Within PET-MAD-S 1.6 (machine-learned potential), HgZnSTe (space group R3m) is found to have a lowest Γ-point phonon frequency excluding acoustic modes (imaginary reported as negative) of 32.52 cm-1.
Within vdW-DF-C09, tetragonal HfZrN2 (space group P4/mmm) is found to have a mean density of states in a window of roughly ±0.2 eV centred on EF of 0.293 states/eV per atom and a mean magnitude of the group velocity on the Fermi surface of 10.71 10⁵ m/s.
Within revPBE, tetragonal Fe4RhCo3 (space group P4/mmm) is found to have a magnetic moment per atom of 2.19 Bohr magnetons per atom.
tetragonal ZnHg4S5 (space group I-4m2) was studied in LDA (remark: without LO-TO splitting), where its top zone-centre optical mode equals 307 cm-1.
trigonal Al3N2As (space group P3m1) was studied in LDA, where its cell volume per atom equals 13.3 Å³/atom.
LaYGa2O6 (space group P4/mmm) was studied in SevenNet-0 (machine-learned potential), where its cell volume per atom equals 11.6 Å³/atom.
Within PBEsol, cubic VN (space group Fm-3m) (at 9 GPa) is found to have a cell volume per atom of 8.2 Å³/atom. In experiments on VN (Fm-3m) at ambient pressure, the volume is 8.79 Å³/atom (diffraction).
Within LAK, LuScTa2O8 (space group I-4) is found to have a mh* (harmonic average over directions) of 1.957 m₀.